With GGA-PBEsol, we obtain for the (11-20) surface of alpha-GeTe (R3m) (6.2 Å film) a calculated direct band gap of 0.537 eV.
With LDA, we obtain for ScAuO<sub>2</sub> (P6<sub>3</sub>/mmc) a calculated direct band gap of 1.877 eV.
Calculations on a (010) slab of AlInSc<sub>2</sub>YN<sub>5</sub> (Imm2) (6.9 Å film) with r²SCAN yield a calculated direct band gap of 1.329 eV.
Measurements on Bi2Se3 (R-3m) find a band gap of 0.35 eV (rhombohedral alpha). Calculations on rhombohedral Bi2Se3 (R-3m) with PBE0@PBE yield a calculated direct band gap of 0.940 eV.
With GGA-PBE, we obtain for a (11-20) slab of CuPt-ordered Al<sub>0.5</sub>Ga<sub>0.5</sub>As (R3m) (12.2 Å film) a calculated direct band gap of 1.166 eV.
In the lab, SiO2 (P42/mnm) shows an optical gap of 8.75 eV (single crystal, 290 K, optical absorption threshold). Calculations on quartz (SiO<sub>2</sub>) (P3<sub>2</sub>21) with GGA-PBE yield a calculated direct band gap of 6.001 eV.
When bulk SnCdO3 (Pnma) is measured, the optical gap is 3.0 eV (at an unstated temperature). With GGA-PBEsol, we obtain for a (001) slab of SnCdO<sub>3</sub> (C2/m) (7.0 Å film) a calculated direct band gap of 1.437 eV.
As measured, GaS (3-layer polytype, R-3m) has a band gap of 2.55 eV (film, room-temperature photoluminescence). With LDA, we obtain for GaS (R-3m) a calculated direct band gap of 1.268 eV.